Simulation summary

Task: estimate the r2SCAN meta-GGA result for ZrTi2NbN4 in P4mm.
Answer: mean atomic volume 11 Å³/atom

Q: What does r2SCAN meta-GGA give for Ag2Sn in R-3m (remark: doubtful)?
A: The average vF is 11.63 10⁵ m/s.

Task: estimate the AM05 result for MoP in P-6m2 (at 4 GPa).
Answer: mean atomic volume 14 Å³/atom
In the lab, MoP (P-6m2) at ambient pressure shows a volume of 14.35 Å³/atom (diffraction).

Q: What does DFT (PBE) give for SnGeO4 in I-4m2?
A: The calculated Eg is 1.2 eV.

Task: estimate the PBE0 result for KZnSb in P-6m2 (+1.5% biaxial strain in the (0001) plane).
Answer: calculated Eg 1.8 eV

Task: estimate the DFT (PBEsol) result for 3R-CuInO2 (at p = 6 GPa) (remark: without LO-TO splitting).
Answer: ω_max(Γ) 691 cm^-1
In the lab, CuInO2 (3-layer polytype, R-3m) at ambient pressure shows a highest zone-centre phonon of 678 cm⁻¹ (powder, Raman).

Q: What does PBE+SOC give for Rb in Im-3m (at 6 GPa)?
A: The electronic density of states near the Fermi level (within about 0.2 eV) is 0.932 states/eV per atom and the average vF is 5.507 10⁵ m/s.

Q: What does vdW-DF-cx give for Tl2NaRhF6 in Fm-3m?
A: The CBM effective mass is 0.97 m0.

Q: What does HSE06 hybrid DFT give for Hg2ZnTe3 in P3m1?
A: The calculated Eg is 0.3 eV.

Q: What does DFT-LDA give for NaCl-type SrS?
A: The shear modulus (VRH average) is 37.05 GPa, the E_VRH is 91.78 GPa, the c11 is 137.4 GPa, the c12 is 19.03 GPa and the c44 is 26.82 GPa.

Q: What does PBE+D2 give for w-BN in P63mc (+0.8% biaxial strain in the (11-20) plane)?
A: The orientationally averaged effective hole mass (harmonic average) is 0.694 m0.

Q: What does PET-OMat-S (machine-learned potential) give for Mo3Ru2Al in P4/mmm?
A: The mean atomic volume is 15 Å³/atom.